As measured, unstrained Br4K2Pd (P4/mmm) has a volume of 33.79 Å³/atom (diffraction). We ran SevenNet-l3i5 (machine-learned potential) on Br4K2Pd [No. 123] (+1% [001] uniaxial strain) and found that its mean atomic volume is 36.4 A^3/atom.
Measurements on MgO (Fm-3m) find a volume of 9.34 Å³/atom (diffraction). We ran SCAN on B1 MgO and found that its mean atomic volume is 9.3 A^3/atom.
We ran PBEsol on Al2As3In [No. 156] and found that its mean atomic volume is 24.6 A^3/atom.
Experiment gives SrFe2As2 (Fmmm) a volume of 18.92 Å³/atom (diffraction). When SrFe2As2 [Fmmm] is calculated with LDA, the mean atomic volume is 16.9 A^3/atom.
Experimentally, MgS (Fm-3m) has a volume of 17.61 Å³/atom (diffraction). We ran PBEsol on B1 MgS and found that its mean atomic volume is 17.4 A^3/atom.
As measured, BeO4S (I-4) has a volume of 11.59 Å³/atom (diffraction). We ran LDA on α-BeO4S and found that its mean atomic volume is 11.2 A^3/atom.
In the lab, CuScO2 (R-3m) shows a volume of 12.75 Å³/atom (diffraction). We ran r2SCAN on delafossite CuScO2 [R-3m] and found that its mean atomic volume is 12.8 A^3/atom.
In experiments on ZrN (Fm-3m), the volume is 11.99 Å³/atom (diffraction). We ran r2SCAN on rock-salt ZrN [Fm-3m] and found that its mean atomic volume is 12.1 A^3/atom.
We ran PBEsol on layered LiRhO2 [R-3m] and found that its mean atomic volume is 9.3 A^3/atom.
In the lab, AuIn2 (Fm-3m) shows a volume of 22.91 Å³/atom (diffraction). We ran PBE on blue gold (AuIn2) and found that its mean atomic volume is 24.9 A^3/atom.
We ran PBEsol on GaAl2As2Sb [I-4m2] and found that its mean atomic volume is 24.9 A^3/atom.
Experimentally, Zr (P63/mmc) at ambient pressure has a volume of 23.28 Å³/atom (diffraction). When alpha-Zr (at 6 GPa) is calculated with r2SCAN, the mean atomic volume is 22.2 A^3/atom.
Measurements on BaB6 (Pm-3m) find a volume of 11.11 Å³/atom (diffraction). When BaB6 [Pm-3m] is calculated with PBE, the mean atomic volume is 11.1 A^3/atom.
Experimentally, CaTe (Fm-3m) has a volume of 31.93 Å³/atom (diffraction). When B1 CaTe is calculated with r2SCAN, the mean atomic volume is 32.6 A^3/atom.
When Au2InSb [No. 187] is calculated with r2SCAN, the mean atomic volume is 22.9 A^3/atom.
As measured, ScSe (Fm-3m) has a volume of 20.09 Å³/atom (diffraction). When rock-salt ScSe [Fm-3m] is calculated with PBEsol, the mean atomic volume is 19.6 A^3/atom.
We ran PBE on CNb2Sn MAX phase and found that its mean atomic volume is 16.2 A^3/atom.
When Mg3Sb2 (P-3m1) is measured, the volume is 26.18 Å³/atom (diffraction). We ran LDA on anti-La2O3-type Mg3Sb2 and found that its mean atomic volume is 25.3 A^3/atom.
When beta1-AlCu3 (+0.8% equibiaxial strain in (001)) is calculated with AM05, the mean atomic volume is 12.0 A^3/atom.
When CSiTaW [No. 156] is calculated with PBE, the mean atomic volume is 13.2 A^3/atom.
Experimentally, Mo (Im-3m) at ambient pressure has a volume of 15.58 Å³/atom (diffraction). When body-centered cubic Mo (at 15 GPa) is calculated with MEAM (force field), the mean atomic volume is 14.8 A^3/atom.
We ran r2SCAN on C2SiTi [No. 160] and found that its mean atomic volume is 12.5 A^3/atom.
Measurements on ZnSe (F-43m) at ambient pressure find a volume of 22.76 Å³/atom (diffraction). We ran PBEsol+SOC on zinc-blende ZnSe [F-43m] (at 2 GPa) and found that its mean atomic volume is 21.8 A^3/atom.
When unstrained AsB (F-43m) is measured, the volume is 13.63 Å³/atom (diffraction). When zinc blende AsB (+3.6% [111] uniaxial strain) is calculated with GFN1-xTB (tight binding), the mean atomic volume is 13.4 A^3/atom.